Simulation summary

When Sc2SiO5 (P-1) (temperature: 300) is calculated with Boltzmann equation in r²SCAN, the r2SCAN direction-averaged lattice thermal conductivity κL at 300 K is 6.52 W/mK, the minimum over directions of the lattice thermal conductivity κl at 300 K from r2SCAN Boltzmann transport is 5.65 W/mK, the κph anisotropy ratio (max/min, 300 K, r2SCAN-BTE) is 1.37, the r2SCAN BTE mode-averaged phonon linewidth normalized by frequency at 300 K is 1.53 % and the off-diagonal share of the lattice thermal conductivity at 300 K from r2SCAN Boltzmann transport is 9.84 %. When Sc2SiO5 (C2/c) is measured, the thermal conductivity is 2.41 W/(m K) (polycrystal, 295 K, hot disk).
We ran Boltzmann equation in r²SCAN on Mg3ZnSe4 (Pmn21) (temperature: 300) and found that its r2SCAN direction-averaged lattice thermal conductivity κL at 300 K is 12.3 W/mK, its minimum over directions of the lattice thermal conductivity κl at 300 K from r2SCAN Boltzmann transport is 11.84 W/mK, its κph anisotropy ratio (max/min, 300 K, r2SCAN-BTE) is 1.07, its r2SCAN BTE mode-averaged phonon linewidth normalized by frequency at 300 K is 0.83 % and its off-diagonal share of the lattice thermal conductivity at 300 K from r2SCAN Boltzmann transport is 1.07 %.
We ran Boltzmann equation in r²SCAN on orthorhombic ZnBe2Te3 (Imm2, #44) (temperature: 300) and found that its r2SCAN direction-averaged lattice thermal conductivity κL at 300 K is 20.25 W/mK, its minimum over directions of the lattice thermal conductivity κl at 300 K from r2SCAN Boltzmann transport is 17.62 W/mK, its κph anisotropy ratio (max/min, 300 K, r2SCAN-BTE) is 1.33, its mode-averaged phonon linewidth normalized by frequency at 300 K with the r2SCAN meta-GGA is 0.6 % and its off-diagonal share of the lattice thermal conductivity at 300 K from r2SCAN Boltzmann transport is 0.33 %.
We ran Boltzmann equation in r²SCAN on Cu2ZnSnTe3Se (P1) (temperature: 300) and found that its r2SCAN direction-averaged lattice thermal conductivity κL at 300 K is 7.24 W/mK, its minimum over directions of the lattice thermal conductivity κl at 300 K from r2SCAN Boltzmann transport is 6.76 W/mK, its κph anisotropy ratio (max/min, 300 K, r2SCAN-BTE) is 1.11, its r2SCAN BTE mode-averaged phonon linewidth normalized by frequency at 300 K is 1.54 % and its off-diagonal share of the lattice thermal conductivity at 300 K from r2SCAN Boltzmann transport is 1.19 %.
When orthorhombic MgZnS2 (Pna21, #33) (temperature: 300) is calculated with Boltzmann equation in r²SCAN, the r2SCAN direction-averaged lattice thermal conductivity κL at 300 K is 12.6 W/mK, the minimum over directions of the lattice thermal conductivity κl at 300 K from r2SCAN Boltzmann transport is 11.75 W/mK, the κph anisotropy ratio (max/min, 300 K, r2SCAN-BTE) is 1.17, the r2SCAN BTE mode-averaged phonon linewidth normalized by frequency at 300 K is 1.00 % and the off-diagonal share of the lattice thermal conductivity at 300 K from r2SCAN Boltzmann transport is 1.00 %.
We ran Boltzmann equation in r²SCAN on ZrSnO4 (P2/c) (temperature: 300) and found that its r2SCAN direction-averaged lattice thermal conductivity κL at 300 K is 12.4 W/mK, its minimum over directions of the lattice thermal conductivity κl at 300 K from r2SCAN Boltzmann transport is 10.02 W/mK, its κph anisotropy ratio (max/min, 300 K, r2SCAN-BTE) is 1.41, its r2SCAN BTE mode-averaged phonon linewidth normalized by frequency at 300 K is 1.35 % and its off-diagonal share of the lattice thermal conductivity at 300 K from r2SCAN Boltzmann transport is 3.08 %.
When MnVO4 (Cmcm) (temperature: 300) is calculated with Boltzmann equation in r²SCAN (remark: without scattering by spins), the r2SCAN direction-averaged lattice thermal conductivity κL at 300 K is 6.68 W/mK, the minimum over directions of the lattice thermal conductivity κl at 300 K from r2SCAN Boltzmann transport is 5.52 W/mK and the κph anisotropy ratio (max/min, 300 K, r2SCAN-BTE) is 1.32.
We ran Boltzmann equation in r²SCAN on orthorhombic ZnBeO2 (Pna21, #33) (temperature: 300) and found that its r2SCAN direction-averaged lattice thermal conductivity κL at 300 K is 22.9 W/mK, its minimum over directions of the lattice thermal conductivity κl at 300 K from r2SCAN Boltzmann transport is 20.78 W/mK, its κph anisotropy ratio (max/min, 300 K, r2SCAN-BTE) is 1.15, its r2SCAN BTE mode-averaged phonon linewidth normalized by frequency at 300 K is 0.91 % and its off-diagonal share of the lattice thermal conductivity at 300 K from r2SCAN Boltzmann transport is 1.60 %.
We ran Boltzmann equation in r²SCAN on tetragonal AgZn2AlS4 (I-4, #82) (temperature: 300) and found that its r2SCAN direction-averaged lattice thermal conductivity κL at 300 K is 3.8 W/mK, its minimum over directions of the lattice thermal conductivity κl at 300 K from r2SCAN Boltzmann transport is 3.30 W/mK, its κph anisotropy ratio (max/min, 300 K, r2SCAN-BTE) is 1.24, its r2SCAN BTE mode-averaged phonon linewidth normalized by frequency at 300 K is 2.22 % and its off-diagonal share of the lattice thermal conductivity at 300 K from r2SCAN Boltzmann transport is 2.65 %.
We ran Boltzmann equation in r²SCAN on GaVO4 (Cmcm) (temperature: 300) and found that its r2SCAN direction-averaged lattice thermal conductivity κL at 300 K is 12.7 W/mK, its minimum over directions of the lattice thermal conductivity κl at 300 K from r2SCAN Boltzmann transport is 11.08 W/mK, its κph anisotropy ratio (max/min, 300 K, r2SCAN-BTE) is 1.37, its r2SCAN BTE mode-averaged phonon linewidth normalized by frequency at 300 K is 1.64 % and its off-diagonal share of the lattice thermal conductivity at 300 K from r2SCAN Boltzmann transport is 2.72 %.
We ran Boltzmann equation in r²SCAN on monoclinic ScGaO3 (C2/m, #12) (temperature: 300) and found that its r2SCAN direction-averaged lattice thermal conductivity κL at 300 K is 21.9 W/mK, its minimum over directions of the lattice thermal conductivity κl at 300 K from r2SCAN Boltzmann transport is 15.35 W/mK, its κph anisotropy ratio (max/min, 300 K, r2SCAN-BTE) is 2.09, its r2SCAN BTE mode-averaged phonon linewidth normalized by frequency at 300 K is 0.99 % and its off-diagonal share of the lattice thermal conductivity at 300 K from r2SCAN Boltzmann transport is 1.34 %.
When monoclinic MgSn2O5 (Cc, #9) (temperature: 300) is calculated with Boltzmann equation in r²SCAN, the r2SCAN direction-averaged lattice thermal conductivity κL at 300 K is 9.57 W/mK, the minimum over directions of the lattice thermal conductivity κl at 300 K from r2SCAN Boltzmann transport is 8.61 W/mK, the κph anisotropy ratio (max/min, 300 K, r2SCAN-BTE) is 1.23, the mode-averaged phonon linewidth normalized by frequency at 300 K with the r2SCAN meta-GGA is 1.4 % and the off-diagonal share of the lattice thermal conductivity at 300 K from r2SCAN Boltzmann transport is 3.69 %.
When tetragonal MgInGaTe4 (I-4, #82) (temperature: 300) is calculated with Boltzmann equation in r²SCAN, the r2SCAN direction-averaged lattice thermal conductivity κL at 300 K is 3.58 W/mK, the minimum over directions of the lattice thermal conductivity κl at 300 K from r2SCAN Boltzmann transport is 3.07 W/mK, the κph anisotropy ratio (max/min, 300 K, r2SCAN-BTE) is 1.50, the mode-averaged phonon linewidth normalized by frequency at 300 K with the r2SCAN meta-GGA is 1.0 % and the off-diagonal share of the lattice thermal conductivity at 300 K from r2SCAN Boltzmann transport is 1.00 %.
We ran Boltzmann equation in r²SCAN on triclinic V2SiO5 (P-1, #2) (temperature: 300) (remark: without scattering by spins) and found that its r2SCAN direction-averaged lattice thermal conductivity κL at 300 K is 13.31 W/mK, its minimum over directions of the lattice thermal conductivity κl at 300 K from r2SCAN Boltzmann transport is 12.14 W/mK and its κph anisotropy ratio (max/min, 300 K, r2SCAN-BTE) is 1.21.
We ran Boltzmann equation in r²SCAN on CdInPS (Pmn21) (temperature: 300) and found that its r2SCAN direction-averaged lattice thermal conductivity κL at 300 K is 14.57 W/mK, its minimum over directions of the lattice thermal conductivity κl at 300 K from r2SCAN Boltzmann transport is 12.94 W/mK, its κph anisotropy ratio (max/min, 300 K, r2SCAN-BTE) is 1.27, its r2SCAN BTE mode-averaged phonon linewidth normalized by frequency at 300 K is 0.57 % and its off-diagonal share of the lattice thermal conductivity at 300 K from r2SCAN Boltzmann transport is 0.39 %.
We ran Boltzmann equation in r²SCAN on monoclinic Ca2TiSnO6 (P21/c, #14) (temperature: 300) and found that its r2SCAN direction-averaged lattice thermal conductivity κL at 300 K is 5.77 W/mK, its minimum over directions of the lattice thermal conductivity κl at 300 K from r2SCAN Boltzmann transport is 5.55 W/mK, its κph anisotropy ratio (max/min, 300 K, r2SCAN-BTE) is 1.11, its r2SCAN BTE mode-averaged phonon linewidth normalized by frequency at 300 K is 2.18 % and its off-diagonal share of the lattice thermal conductivity at 300 K from r2SCAN Boltzmann transport is 11.65 %.
When orthorhombic ScB3O6 (Ibam, #72) (temperature: 300) is calculated with Boltzmann equation in r²SCAN, the r2SCAN direction-averaged lattice thermal conductivity κL at 300 K is 7.19 W/mK, the minimum over directions of the lattice thermal conductivity κl at 300 K from r2SCAN Boltzmann transport is 5.68 W/mK, the κph anisotropy ratio (max/min, 300 K, r2SCAN-BTE) is 1.72, the r2SCAN BTE mode-averaged phonon linewidth normalized by frequency at 300 K is 2.01 % and the off-diagonal share of the lattice thermal conductivity at 300 K from r2SCAN Boltzmann transport is 8.05 %.
When monoclinic Sc3Ga5O12 (Pm, #6) (temperature: 300) is calculated with Boltzmann equation in r²SCAN, the r2SCAN direction-averaged lattice thermal conductivity κL at 300 K is 12.46 W/mK, the minimum over directions of the lattice thermal conductivity κl at 300 K from r2SCAN Boltzmann transport is 7.93 W/mK, the κph anisotropy ratio (max/min, 300 K, r2SCAN-BTE) is 2.39, the r2SCAN BTE mode-averaged phonon linewidth normalized by frequency at 300 K is 1.34 % and the off-diagonal share of the lattice thermal conductivity at 300 K from r2SCAN Boltzmann transport is 3.80 %.
When monoclinic MgZn4O5 (Cm, #8) (temperature: 300) is calculated with Boltzmann equation in r²SCAN, the r2SCAN direction-averaged lattice thermal conductivity κL at 300 K is 24.3 W/mK, the minimum over directions of the lattice thermal conductivity κl at 300 K from r2SCAN Boltzmann transport is 21.07 W/mK, the κph anisotropy ratio (max/min, 300 K, r2SCAN-BTE) is 1.32, the r2SCAN BTE mode-averaged phonon linewidth normalized by frequency at 300 K is 0.91 % and the off-diagonal share of the lattice thermal conductivity at 300 K from r2SCAN Boltzmann transport is 1.73 %.
We ran Boltzmann equation in r²SCAN on ZnSb2O6 (P42/mnm) (temperature: 300) and found that its r2SCAN direction-averaged lattice thermal conductivity κL at 300 K is 19.43 W/mK, its minimum over directions of the lattice thermal conductivity κl at 300 K from r2SCAN Boltzmann transport is 19.08 W/mK, its κph anisotropy ratio (max/min, 300 K, r2SCAN-BTE) is 1.06, its r2SCAN BTE mode-averaged phonon linewidth normalized by frequency at 300 K is 1.04 % and its off-diagonal share of the lattice thermal conductivity at 300 K from r2SCAN Boltzmann transport is 1.86 %.
When orthorhombic Gd3GaO6 (Cmc21, #36) (temperature: 300) is calculated with Boltzmann equation in r²SCAN (remark: without scattering by spins), the r2SCAN direction-averaged lattice thermal conductivity κL at 300 K is 5.04 W/mK, the minimum over directions of the lattice thermal conductivity κl at 300 K from r2SCAN Boltzmann transport is 4.07 W/mK and the κph anisotropy ratio (max/min, 300 K, r2SCAN-BTE) is 1.53. In the lab, it shows a thermal conductivity of 3.2 W/(m K) (polycrystal, 98% dense, 295 K, laser flash).
We ran Boltzmann equation in r²SCAN on orthorhombic Cs2Mg3SnP4 (Ibam, #72) (temperature: 300) and found that its r2SCAN direction-averaged lattice thermal conductivity κL at 300 K is 2.03 W/mK, its minimum over directions of the lattice thermal conductivity κl at 300 K from r2SCAN Boltzmann transport is 0.84 W/mK, its κph anisotropy ratio (max/min, 300 K, r2SCAN-BTE) is 3.20, its r2SCAN BTE mode-averaged phonon linewidth normalized by frequency at 300 K is 1.48 % and its off-diagonal share of the lattice thermal conductivity at 300 K from r2SCAN Boltzmann transport is 7.74 %.
When CuTaO3 (R-3c) (temperature: 300) is calculated with Boltzmann equation in r²SCAN, the r2SCAN direction-averaged lattice thermal conductivity κL at 300 K is 4.32 W/mK, the minimum over directions of the lattice thermal conductivity κl at 300 K from r2SCAN Boltzmann transport is 4.12 W/mK, the κph anisotropy ratio (max/min, 300 K, r2SCAN-BTE) is 1.14, the mode-averaged phonon linewidth normalized by frequency at 300 K with the r2SCAN meta-GGA is 5.0 % and the off-diagonal share of the lattice thermal conductivity at 300 K from r2SCAN Boltzmann transport is 14.01 %.
We ran Boltzmann equation in r²SCAN on triclinic Hf3SnO8 (P-1, #2) (temperature: 300) and found that its r2SCAN direction-averaged lattice thermal conductivity κL at 300 K is 6.52 W/mK, its minimum over directions of the lattice thermal conductivity κl at 300 K from r2SCAN Boltzmann transport is 5.59 W/mK, its κph anisotropy ratio (max/min, 300 K, r2SCAN-BTE) is 1.26, its r2SCAN BTE mode-averaged phonon linewidth normalized by frequency at 300 K is 1.80 % and its off-diagonal share of the lattice thermal conductivity at 300 K from r2SCAN Boltzmann transport is 8.00 %.